Calculated properties

When AgMgPS2O2 (C2, No. 5) is calculated with GW (G0W0@r²SCAN), the calculated Eg^dir is 4.980 eV.
When C4H2N4S4 (C2/c) is calculated with r²SCAN+D3(BJ), the volume per atom is 14.3 Å³ per atom. In the lab, it shows a volume of 15.05 Å³/atom (291 K, diffraction).
We ran r²SCAN+rVV10 on Ga2Al2N3Sb (Cm) and found that its density of states within about 0.2 eV of the Fermi energy is 0.160 states/eV per atom.
When K2CdSiS4 (I-42m, No. 121) is calculated with r2SCAN (remark: doubtful: the cell is unstable against strain in DFT), the C11 is 41.29 GPa, the C12 is 35.37 GPa, the C13 is 24.97 GPa, the C33 is 77.74 GPa and the C44 is -23.96 GPa.
We ran HISS on AuSi4Sb2 (C2/m, No. 12) (biaxial ε∥ = +2%, (001) plane) and found that its volume per atom is 22.0 Å³ per atom.
We ran r²SCAN+D3(BJ) on ZrSnPtS6 (zirconium tin platinum sulfide) (P3m1, No. 156) (+1% biaxial strain parallel to (0001), zero out-of-plane strain) and found that its hole effective mass (harmonic mean over directions) is 1.551 m0, its strain energy is 2.499 meV atom⁻¹ and its avg. in-plane stress (+ = tension) is 1.937 GPa.
When intermetallic W6IrRh (Pm-3, No. 200) is calculated with HSE06, the formation energy is 0.06 eV per atom.
When intermetallic WTa2Co (R-3m, No. 166) is calculated with EAM (force field), the C11 is 232.6 GPa, the C12 is 119.6 GPa, the C13 is 80.24 GPa, the C33 is 267.8 GPa and the C44 is 15.55 GPa.